First-principles data

ordered Si0.5Ge0.5 (space group Cm, no. 8), substitutional Bi on the Ge site (site 5 of 5), substitution level 1/15 by PET-OMat-S (machine-learned potential) => ΔE_sub 1.49 eV
monoclinic KO3Cl(010), slab thickness = 14.0 Å by HSE06@PBE => computed Eg^dir 6.958 eV; vs experiment: bulk KO3Cl (P21/m): band gap 8.0 eV (reflection and photoemission yield spectra)
InScYN3 (space group Imm2, no. 44) by PBE0 => computed bandgap energy 3.04 eV
Si (elemental silicon) (space group P-1, no. 2), substitutional P impurity (site 1 of 4), substitution level 1/32 by PBE => computed ε(lowest unoccupied) − ε(highest occupied) 0.000 eV
Cu2HfP2 (space group P-3m1), O substituting for P, 1 in 12 by PBEsol (remark: doubtful) => ΔE_sub -0.84 eV
Zn2Co3 (space group P3m1, no. 156), substitutional Al on the Co site (site 3 of 6), 5.56% Al doping by PBEsol => cell parameter a 2.542 Å, c-axis lattice parameter 20.55 Å, average distance from the impurity site to the 12 nearest atoms 2.546 Å, relative variation of the volume per atom 0.845 %
WO3 (space group P4/nmm) by PET-OMat-S (machine-learned potential) => volume 14.4 Å³/atom; vs experiment: volume 13.83 Å³/atom (diffraction)
NbP (niobium monophosphide) (space group I41md, no. 109), (110) slab, slab thickness = 7.1 Å by PBE => ⟨dNN⟩ 2.465 Å, film thickness (nucleus to nucleus) 6.029 Å, separation of the closest pair of atoms 2.391 Å